With DFT (r2SCAN), we obtain for BiLa3O6 (P21/m) a formation energy of -3.07 eV/atom.
Calculations on CuAg2PO4 (P1) with DFT (r2SCAN) yield a magnetic moment of 0.00 μB/atom.
With derived from G0W0 from HSE06, we obtain for Pb2K2O3 (I213) a widening of HSE06's gap by G0W0 of 0.88 eV.
Calculations on Sc5RbS8 (C2/m) with DFT (r2SCAN) yield a density of 2.95 g/cm³, an energy above competing phases of 3 meV/atom and a cohesive energy of 5.34 eV/atom.
With r2SCAN+U, we obtain for GaFeBi2O6 (Pc) a largest atomic moment of 3.90 μB, a magnetisation of 0.00 T and a lead of parallel spins over the best other order of -153 meV per magnetic atom.
With DFT (r2SCAN), we obtain for the (131) surface of CoMn3 (Cmcm) a work function of 3.84 eV.
With DFT (r2SCAN), we obtain for the (213) surface of Al3Cr (I4/mmm) a surface energy of 1.60 J/m2.
Calculations on Rb2Sb2Te5 (P-1) with the Wannier-Mott model (on r2SCAN's masses and permittivity) (remark: by the Wannier-Mott model) yield a theoretical binding energy of the exciton that the optical gap counts of 0.03 eV.
Calculations on NaBaAs3O9·3H2O (P-1) with r2SCAN0 yield a magnetic moment of 0.00 μB/atom.
With DFT (r2SCAN), we obtain for IrY3O6 (R-3) a magnetic moment of 0.00 μB/atom.
With r2SCAN+rVV10, we obtain for GaAgGeTe4 (I-4) a volume of 30.8 Å³/atom.
Calculations on HfAg4Te4 (I-42m) with DFT (r2SCAN) yield a magnetic moment of 0.00 μB/atom.
With r2SCANh, we obtain for MnGe2Se4 (Pnma) a theoretical least direct gap of 1.73 eV, a density of 4.74 g/cm³ and an energy above competing phases of 45 meV/atom.
With DFT (r2SCAN), we obtain for RaSiN2 (Cmce) a formation energy of -1.26 eV/atom.
Calculations on NaPF6 (sodium hexafluorophosphate) (Fm-3m) with DFT (r2SCAN) yield a bulk modulus of 27 GPa.
Calculations on RuNa4O4 (P-1) with DFT (r2SCAN) yield a bulk modulus of 44 GPa.
With DFT (r2SCAN), we obtain for Fe2Lu3Si3 (Cmcm) a volume of 17.4 Å³/atom.
With the RPA on formation and cohesion (on r2SCAN's orbitals), we obtain for Co3Fe2Si (Cmmm) (remark: from ferromagnetic hcp Co) a formation energy by the RPA of -0.252 eV per atom.
Calculations on Fe5Ni2 (C2/m) with DFT (r2SCAN) yield a largest atomic moment of 2.94 μB, a magnetisation of 2.24 T, a size of the spin polarisation at Fermi level of 66 % and a lead of parallel spins over the best other order of 107 meV per magnetic atom.
Calculations on Cr4GaCuSe8 (F-43m) with DFT (r2SCAN) yield a volume of 20.6 Å³/atom.
Calculations on CuRu3O12 (R3c) with r2SCAN+U yield a volume of 18.6 Å³/atom.
With r2SCAN+rVV10, we obtain for Bi2Ca3O (Pbam) a density of 5.81 g/cm³, an energy above competing phases of 124 meV/atom, a cohesive energy of 4.04 eV/atom and a states at Fermi level of 0.24 per eV per atom.
With DFT (r2SCAN), we obtain for CdLi2GeS4 (I-4) a shear modulus of 18 GPa and a Young's modulus of 47 GPa.
With r2SCANh, we obtain for Cu3AsSe2S2 (C2) a volume of 19.6 Å³/atom.
Calculations on the (310) surface of HgSc3N (Pm-3m) with DFT (r2SCAN) yield a surface energy of 1.86 J/m2.
With DFT (r2SCAN), we obtain for the (011) surface of Li2TeS3 (P21/c) a surface energy of 0.20 J/m2.
Calculations on AlCsS2 (C2/c) with hybrid DFT (HSE06) yield a theoretical band gap of 4.53 eV.
With r2SCAN+U, we obtain for Cd2OS (Pna21) a theoretical band gap of 0.92 eV.
Calculations on double perovskite MoMnSr2O6 (P21/c) with r2SCAN+U yield a volume of 12.8 Å³/atom. As measured, MoMnSr2O6 (P21/c) has a volume of 12.81 Å³/atom (diffraction).
Calculations on the (201) surface of La3Ge (P42/n) with DFT (PBEsol) yield a work function of 2.80 eV.
Calculations on In2Ti5Sb (I4/mcm) with r2SCAN+rVV10 yield a largest atomic moment of 0.84 μB, a magnetisation of 0.00 T and a size of the spin polarisation at Fermi level of 0.00 %.
With DFT (r2SCAN), we obtain for the (011) surface of B19 PdTi a work function of 4.09 eV.